Calculated properties

rhombohedral Na4InRh3Se8 (space group R-3m, No. 166)
functional: DFT-r2SCAN
directionally averaged hole effective mass (harmonic mean): 0.733 mₑ
formation energy referenced to the R-3m phases of NaRhSe2 and NaInSe2: 17.05 meV/atom

hexagonal Ta3TiCu3 (space group P-6m2, No. 187)
functional: DFT-PBEsol
N(E) within ~0.4 eV of EF: 0.915 states/eV per atom
Voigt–Reuss–Hill shear modulus: 84.82 GPa
Hill Young's modulus EH: 221.2 GPa
frequency of the highest optical mode at Γ in the computed cell: 303.9 1/cm
formation energy referenced to the P6/mmm phases of Ta4Cu3 and Ti4Cu3: 8.133 meV/atom
isotropic Poisson ratio (VRH): 0.304

Sc2AuAl3 (space group R-3m), neutral C interstitial, 24-atom cell, from the pure elements
functional: BEEF-vdW
remark: doubtful: it includes the strain energy of another functional's geometry
formation energy: 1.32 eV

Ti4Ir3 (space group P63/m), (10-10) surface, 12.9 Å film
functional: r²SCAN+SOC
remark: doubtful: it includes the strain energy of another functional's geometry
γ_surf: 2.45 J m⁻²

Ni3Ge2 (space group R-3m), (0001) surface, 12.2 Å film
functional: PBEsol+DMFT
maximum dynamically screened moment of a d shell in the paramagnetic state: 0.079 Bohr magnetons
largest instantaneous d-shell magnetic moment: 1.005 Bohr magnetons
quasi-particle mass in units of the bare band mass: 1.327

orthorhombic MgZnO2(010) surface (space group Pmc21, No. 26), 11.2 Å thick film
functional: HSE06@PBE
calculated direct band gap: 3.492 eV
lab value: MgZnO2 (alloy, P63mc): band gap 4.5 eV (film)

BaLaNO (space group Pca21), (100) surface, 3.7 Å film
functional: r²SCAN+D3(BJ)
valence band maximum below the vacuum level: 2.10 eV

orthorhombic mercury(II) sulfide (HgS) (space group Pmn21, No. 31), point defect Cd_Hg (4-fold site), 1/12 substitution
functional: rev-vdW-DF2
remark: doubtful: a label or description may not fit the structure that was computed
cell parameter a: 11.51 angstrom
unit-cell parameter b: 4.000 angstrom
c: 6.331 angstrom

tetragonal Ti4MoIr3(100) surface (space group I4/mmm, No. 139), 8.8 Å thick film
functional: r²SCAN+SOC
remark: doubtful: it includes the strain energy of another functional's geometry
γ_surf: 2.41 J m⁻²

Sn3Si5 (space group P-4m2), Al substituting for Sn (site 2 of 2), 1 in 12
functional: DFT-HSE06
remark: doubtful: it includes the strain energy of another functional's geometry
ΔE_sub: 0.33 eV

IrCuZn6 (space group Pmm2), neutral Zn vacancy (site 2 of 4), 32-atom cell, from the pure elements
functional: DFT-HSE06
remark: doubtful: it includes the strain energy of another functional's geometry
formation energy: 0.73 eV

monoclinic FeAg2ZnO4 (space group P2/m, No. 10), point defect v_Ag⁰ (site 1 of 2), 32-atom simulation cell
functional: DFT-PBEsol
N(E) within ~0.4 eV of EF: 0.364 states/eV per atom
spin polarization ratio near the Fermi energy: -60.54 %
net magnetic moment of the simulation cell (spin only): 8.82 Bohr magnetons
largest atomic spin magnetic moment: 1.724 Bohr magnetons

orthorhombic AgInTeSe (space group I212121, No. 24)
functional: DFT-HSE06
volume per atom: 31.1 Å3/atom

monoclinic MnSnSe4 (space group C2/m, No. 12), nanosheet, 2 layers thick
functional: r²SCAN+rVV10
total magnetic moment per atom: 0.50 μB/atom

Bi2SSeI2, point defect Te_I (site 2 of 2) in a sheet, 1/12 substitution
functional: DFT-PBEsol
remark: doubtful
E_vac − E_CBM: 5.92 eV

CoNiCu3Al5 (space group P4mm), (110) surface, 4.1 Å film
functional: DFT-r2SCAN
remark: doubtful
spin polarization ratio near the Fermi energy: -1.87 %

tetragonal Ag2InGaTe4 (space group I-42m, No. 121)
functional: DFT-HSE06
calculated widest DOS gap near the Fermi level EF: 0.619 eV
calculated HOMO-LUMO gap: 0.619 eV
lab value: AgGa0.5In0.5Te2 (alloy, I-42d): band gap 1.16 eV (film, 295 K, optical absorption edge)

trigonal MgBe2P2 (space group P-3m1, No. 164)
functional: DFT-PBEsol
volume per atom: 14.1 Å3/atom

CsCl-type CoFe, point defect Mo_Fe, 1/16 substitution
functional: DFT-r2SCAN
N(E) within ~0.4 eV of EF: 0.477 states/eV per atom
spin polarization ratio near the Fermi energy: -39.93 %
net magnetic moment of the simulation cell (spin only): 74.2 Bohr magnetons
largest atomic spin magnetic moment: 3.099 Bohr magnetons

tetragonal Au6In (space group P4/mmm, No. 123), point defect Pb_In, 1/4 substitution
functional: DFT-r2SCAN
ΔE_sub: 0.88 eV

tetragonal SrIr4Ga2Ge4(001) surface (space group I-42m, No. 121), 8.9 Å thick film
functional: DFT-PBEsol
N(E) within ~0.2 eV of EF: 0.421 states/eV per atom

tetragonal CdZn5Te6 (space group P-4m2, No. 115), point defect Ga_Zn (site 3 of 3), 1/10 substitution
functional: DFT-PBEsol
remark: doubtful
ΔE_sub: 0.98 eV

tetragonal Ti5WRu4 (space group P4/mmm, No. 123)
functional: DFT-PBEsol
elastic constant C33: 403.1 GPa
elastic constant C44: 94.05 GPa
isotropic Poisson ratio (VRH): 0.297
polycrystalline longitudinal sound velocity: 6.235 km s⁻¹
transverse wave speed cT in a polycrystalline solid: 3.352 km s⁻¹
ΘD (elastic): 457.8 K

rhombohedral Cu4Al3 (space group R-3, No. 148), point defect Cu_Al⁰, 28-atom simulation cell
functional: r²SCAN+D3(BJ)-ATM
N(E) within ~0.4 eV of EF: 0.174 states/eV per atom